Calculated properties

PBE gives Mo [Im-3m] a N(E) within ~0.4 eV of EF of 0.656 states/eV per atom.
PBEsol predicts that Li16TaNbP8O [R3] has a cell volume per atom of 15.7 Å3/atom.
WC predicts that a nanosheet of CrMn2O6 has a maximum atom-resolved spin moment of 2.533 Bohr magnetons.
HSE06@PBE predicts that a (010) slab of InGa2N3 [Imm2] (20.0 Å slab) has a theoretical energy band gap of 1.63 eV.
As measured, bulk VN (NaCl type, Fm-3m) has a band gap of 0 eV (a metal, no gap). PBE predicts that the (110) surface of VN [F-43m] (13.8 Å film) has a theoretical energy band gap of 0.00 eV.
PBE0 gives ordered AlAs0.2Sb0.8 [Cm] a theoretical energy band gap of 1.82 eV.
LDA gives ordered GaTe0.5Se0.5 [P3m1] (remark: doubtful: the gap is so narrow that the bands may be inverted) a conduction-band effective mass of 0.08 m0.
PBE gives a (11-20) slab of NaGeN [P63mc] (7.8 Å slab) an ionisation energy of 3.03 eV.
r²SCAN+D3(BJ)-ATM gives Sn3GeS8 [I-42m] a highest Gamma-point phonon wavenumber of the calculated cell of 415.0 cm-1 and a mixing enthalpy with respect to P42/nmc GeS2 and P42/nmc SnS2 of 4.039 meV/atom.
SCAN predicts that a (100) slab of ordered Si0.5Ge0.5C [P-4m2] (11.0-Å-thick slab passivated with hydrogen) has a theoretical Eg^dir of 2.299 eV.
SevenNet-0 (machine-learned potential) gives a (110) slab of α-WB (5.6 Å slab) an E_surf of 2.35 J/m².
WC predicts that a (001) slab of WMo2Si6 [C222] (6.6 Å slab) has a theoretical energy band gap of 0.00 eV.
PBE predicts that K4SbP2 [Cmcm] has a cell volume per atom of 34.1 Å3/atom.
Experiment gives Ni2P (P-62m) a = 5.865 Å (Fe2P type, annealed at 850 C, XRD). PBEsol predicts that hexagonal Ni2P has a cell parameter a of 5.815 Å and a lattice constant c of 3.308 Å.
r2SCAN predicts that W_Na in NaSn5 [P-421m] (1 of 4 replaced) has a substitution energy E_sub of 4.78 eV.
PET-OMat-S+D3(BJ) (machine-learned potential) gives the (11-20) surface of GaAlN2 [P3m1] (7.9 Å film) an E_surf of 2.39 J/m².
TPSS predicts that a neutral V vacancy in V2AlC MAX phase [P63/mmc] (32-atom cell, from the pure elements) (remark: doubtful: it includes the strain energy of another functional's geometry) has a defect formation enthalpy ΔHf of 3.96 eV.
In experiments on bulk AlP (cubic, F-43m), the band gap is 2.42 eV. HSE06@PBE gives a (10-10) slab of wurtzite AlP [P63mc] (10.0 Å slab) a theoretical energy band gap of 2.58 eV.
PBE predicts that Sb_Nb in NbMoCN [P3m1] (1 of 9 replaced) has a cell parameter a of 2.940 Å, a lattice constant c of 5.836 Å, a mean dopant-site bond length (CN = 6) of 2.444 Å and a change in cell volume per atom of 1.490 %.
SevenNet-0 (machine-learned potential) predicts that F_O in NaNO2 [Imm2] (1 of 16 replaced) has a substitution energy E_sub of -0.37 eV.
When bulk LiAsSe2 (Cc) is measured, the band gap is 1.11 eV (powder). HSE06+D3(BJ) predicts that a (110) slab of LiAsSe2 [C2/m] (5.4 Å slab) has a theoretical energy band gap of 0.66 eV.
PBE+D3(BJ) predicts that a nanosheet of ordered W0.5Mo0.5S0.5Se1.5 [Pmn21] (2-layer) (remark: doubtful) has an EA of 3.66 eV.
PBEsol predicts that CuInSSe [P3m1] has a Debye temperature (elastic) of 213.6 K.
PBEsol gives a neutral H interstitial in zinc-blende SiGe [F-43m] (32-atom cell, Si-rich) (remark: doubtful) a defect formation enthalpy ΔHf of 1.21 eV.
r2SCAN predicts that a (110) slab of ordered Sc0.6In0.4N [I4/mmm] (9.2 Å slab) (remark: doubtful: it includes the strain energy of another functional's geometry) has an E_surf of 1.17 J/m².
PET-MAD-S 1.6 (machine-learned potential) gives the (111) surface of NiSi2 [Fm-3m] (18.7 Å film) an E_surf of 1.26 J/m².
r²SCAN+D3(BJ)-ATM gives the (11-20) surface of ZrTaNb2N4 [P3m1] (4.5 Å film) a N(E) within ~0.2 eV of EF of 0.645 states/eV per atom.
r²SCAN+D3(BJ)-ATM gives neutral V_K in K2PtCl4 [P4/mmm] (28-atom host supercell, chemical potentials taken from the elemental phases) a defect formation enthalpy ΔHf of 4.78 eV.
PBE+D3(BJ) predicts that MoSSe [Cm] has a cell volume per atom of 18.5 Å3/atom.
PBE predicts that Zn_Al in ordered Ga0.5Al0.5Sb [R3m] (1 of 7 replaced) has a theoretical electronic gap between occupied and empty levels of 0.000 eV.
PBEsol predicts that a nanosheet of ordered Sn0.75Ge0.25Te0.25S0.75Se has an ionisation energy of 5.80 eV.
LDA gives a sheet of Sb2Te3 [Pnma] (2 layers) (remark: doubtful) a conduction-band effective mass of 0.16 m0.